Simulation summary

| formula | symmetry | system | theory | mean atomic volume [Å^3/atom] | measured |
|---|---|---|---|---|---|
| LaCoSn | P63/mmc, #194 | - | DFT-r2SCAN | 24.9 | - |
| GaRhZrO5 | Pbam, #55 | - | r2SCAN+U | 10.6 | - |
| Ag2GaBO4 | P1, #1 | - | DFT-r2SCAN | 12.3 | - |
| MnRh3Sb4 | Pmc21, #26 | - | r2SCAN+rVV10 | 19.8 | - |
| FeCoSb2 | P-3m1 | - | DFT-r2SCAN | 17.7 | - |
| MgFeTe3 | P21, #4 | non-spin-polarized | r2SCAN+rVV10 | 24.8 | - |
| PtAlNbO6 | P-1 | - | DFT-r2SCAN | 10.3 | - |
| La2AuGe2 | I41/amd, #141 | - | DFT-r2SCAN | 25.6 | - |
| VRu2B | Fm-3m, #225 | - | DFT-r2SCAN | 11.6 | - |
| Na5Y3Bi2O10 | C2/m | - | r2SCAN+rVV10 | 14.2 | - |
| Ca3Ag4Si3 | Cmcm, #63 | - | DFT-r2SCAN | 20.2 | - |
| Ca5CAs2 | Pmc21, #26 | - | r2SCAN+rVV10 | 25.0 | - |
| LaGa2P3 | P21/m, #11 | - | r2SCAN+rVV10 | 21.5 | - |
| Mg2Sc2Se5 | P-3m1 | - | r2SCAN+rVV10 | 25.3 | - |
| rock-salt LaTe | Fm-3m | - | SCAN | 34.0 | volume = 33.32 Å³/atom (diffraction) |
| LiVO2 | I41/amd | - | r2SCAN+U | 8.8 | - |
| 1T-Sc2CCl2 | P-3m1 | - | r2SCAN+rVV10 | 18.0 | - |
| Y2ZrSnO6 | C2, #5 | - | DFT-r2SCAN | 14.0 | - |
| Mo2SiO5 | R32, #155 | - | DFT-r2SCAN | 11.9 | - |
| Ca3LaGaSb4 | P21/c | - | DFT-r2SCAN | 31.3 | - |
| MgBe3GeB3P3O18 | P-6c2 | - | DFT-HSE06 | 10.2 | - |
| CaHfO | Cm, #8 | - | DFT-r2SCAN | 16.7 | - |
| Mg2Sc2Te5 | Cm, #8 | - | r2SCAN+rVV10 | 29.2 | - |
| PdScAlTe5 | C2/m, #12 | non-spin-polarized | r2SCAN+rVV10 | 29.1 | - |